crystal, symmetry, system, experiment, functional, remark, result
grattarolaite (Fe3O3(PO4)), -, (10-11) slab, -, r²SCAN+U, may be polar, specific surface energy 1.17 J/m²
Zn2SiS4, I-42m, -, -, r²SCAN+rVV10, -, bulk modulus B 54 GPa
DyCo2Ge2 (001), I4/mmm, -, -, r2SCAN meta-GGA, -, work function 2.90 eV
cadmium diarsenide, P43212, -, "CdAs2 (I4122): band gap = 0.99 eV (300 K, optical absorption)", HSE06 hybrid DFT, -, calculated lowest direct bandgap 1.51 eV; calculated Eg (with SOC) 1.46 eV
Sb8S3 (01-15), R-3m, -, -, r²SCAN+rVV10, -, specific surface energy 0.50 J/m²
La3Co, Pnma, interstitial Be atom (Be_i), -, r2SCAN meta-GGA, with one Co atom pushed out of its site, ΔV on adding one Be atom 11.8 Å^3
BiMoO4, P-1, no spin, -, r2SCAN meta-GGA, -, mean atomic volume 13.2 Å3/atom
BiBO3, P21/c, neutral Bi vacancy, -, r2SCAN meta-GGA, -, total magnetic moment difference (cell with one vacancy minus perfect cell) 1 Bohr magnetons
Mg2CdTeSe2, Cmc21, -, -, G0W0@r²SCAN (with r²SCAN's spin-orbit coupling added), -, calculated minimum direct band gap (G0W0+SOC) 3.28 eV; calculated G₀W₀+SOC gap difference Eg(direct) − Eg(fundamental) 0.00 eV
zirconia (110), Pca21, -, "ZrO2 (amorphous): mean surface energy = 0.5 J/m² (surface in air, drop solution calorimetry)", r2SCAN meta-GGA, -, specific surface energy 1.63 J/m²
Zr2Be17, R-3m, -, -, RPBE, +2.38 eV and +2.20 eV on other faces, RPBE adsorption energy difference E_ads(H) − E_ads(S) 1.79 eV
Magnéli phase tetravanadium heptoxide, -, -, -, r²SCAN+U, -, OH adsorption free energy 0.49 eV; oxygen evolution overpotential η 1.87 V; Gibbs free energy change for converting adsorbed OH to adsorbed O 0.42 eV; absolute difference between 1.6 eV and the free energy change of the OH-to-O step 1.18 eV
Ca2Pd6Sb, C2/m, -, -, r2SCAN meta-GGA, -, ρ_calc 8.13 g/cm^3; signed distance to the hull of all other phases (positive above) 30 meV/atom; E_coh 4.11 eV/atom; density of states at the Fermi energy 0.46 per eV per atom
Mg2VO3, P-3m1, start: r²SCAN, -, spin-polarised G0W0@r²SCAN (with PBEsol+U's spin-orbit coupling added), -, r2SCAN+G0W0 band gap with SOC 2.88 eV; exchange splitting of the conduction band edge from G0W0 on top of r2SCAN including spin-orbit coupling 0.00 eV; r2SCAN+G0W0+SOC separation between the conduction band edge and the lowest unoccupied d state 0.88 eV
Bi2Mg4O9, P-3c1, -, -, r2SCAN meta-GGA, -, E_f -2.04 eV/atom
CdIn4Sb4Se, Cm, -, -, r2SCAN meta-GGA, -, E_f -0.33 eV/atom
La7YTi8Sb8O48, P312, -, -, HSE06 hybrid DFT, -, calculated bandgap 4.74 eV
Hf4AlN2, Cmcm, -, -, DFT (PBEsol), -, net magnetization 0.00 μ_B/atom
Zr2FeGe2, C2/m, -, -, r2SCAN meta-GGA, -, "surface energy γ of the lowest-energy face in its most stable termination 1.25 J/m²; Φ (lowest-energy face, lowest-energy termination) 4.50 eV"
ZnZrNb2O8, P2, -, -, r2SCAN meta-GGA, -, ρ_calc 5.58 g/cm^3; signed distance to the hull of all other phases (positive above) 17 meV/atom; E_coh 6.45 eV/atom
Mn2Pt5Ge (110), Pbam, -, -, r2SCAN meta-GGA, -, specific surface energy 1.77 J/m²
thallium indium disulfide-III, P63/mmc, -, -, r²SCAN+rVV10, -, bulk modulus B 57 GPa
2H-CuAlO2, P63/mmc, -, "CuAlO2 (rhombohedral, R-3m): density = 5.104 g/cm³ (X-ray)", r2SCAN meta-GGA, -, ρ_calc 5.14 g/cm^3; signed distance to the hull of all other phases (positive above) -27 meV/atom; E_coh 5.58 eV/atom
Zr12AgAl3, P4/mmm, -, -, r2SCAN meta-GGA, -, elastic shear modulus 49 GPa; tensile modulus 126 GPa